MACE-MPA-0 (machine-learned potential) gives LaPt4In intermetallic (F-43m, No. 216) (-0.5% biaxial strain in the (001) plane) a cell volume per atom of 19.3 A^3/atom.

DFT-PBE predicts that L12 Pd3Fe has a cell volume per atom of 14.7 A^3/atom.

AM05 predicts that indium nitride (InN) has a cell volume per atom of 15.9 A^3/atom. In the lab, it shows a volume of 15.39 Å³/atom (diffraction).

PET-OMat-S (machine-learned potential) gives sodium lithium tantalum oxide (NaLiTa2O6) (Fm-3m, No. 225) (at 2.5 GPa) a cell volume per atom of 12.4 A^3/atom.

DFT-r2SCAN gives palladium arsenide (Pd2As) (Cmc21, No. 36) (+1.5% biaxial strain in the (001) plane) a cell volume per atom of 16.0 A^3/atom. Experiment gives unstrained Pd2As (Cmc21) a volume of 14.98 Å³/atom (diffraction).

r2SCAN+rVV10 gives WV3SeTe7 (Pm, No. 6) a cell volume per atom of 24.2 A^3/atom.

EAM (force field) predicts that TiCoNi2Al2 intermetallic (P3m1, No. 156) (+2% biaxial strain in the (0001) plane) has a cell volume per atom of 14.1 A^3/atom.

GFN1-xTB (tight binding) predicts that cobalt niobium sulfide (CoNb3S6) (P6322, No. 182) has a cell volume per atom of 15.3 A^3/atom.

optB86b-vdW gives VWGe2Si2 (P4/mmm, No. 123) (+2% biaxial strain in the (001) plane) a cell volume per atom of 14.6 A^3/atom.

DFT-PBEsol predicts that ZnB4Ge (Pmmm, No. 47) has a cell volume per atom of 9.5 A^3/atom.

DFT-PBEsol gives Mg2GeO2S2 (Cm, No. 8) a cell volume per atom of 15.1 A^3/atom.

MACE-MPA-0 (machine-learned potential) gives TiTaSiGe (Pmmn, No. 59) a cell volume per atom of 15.9 A^3/atom.

WC gives tin lead sulfide (SnPb2S3) (Immm, No. 71) (+4.5% biaxial strain in the (001) plane) a cell volume per atom of 26.3 A^3/atom.

PET-MAD-S 1.6 (machine-learned potential) predicts that C3Si5 (P3m1, No. 156) has a cell volume per atom of 11.5 A^3/atom.

SevenNet-0 (machine-learned potential) gives rock-salt PbSe (Fm-3m) a cell volume per atom of 30.1 A^3/atom. Measurements on it find a volume of 28.71 Å³/atom (diffraction).

DFT-PBEsol gives Sr3HfTiO7 (I4mm) a cell volume per atom of 13.7 A^3/atom.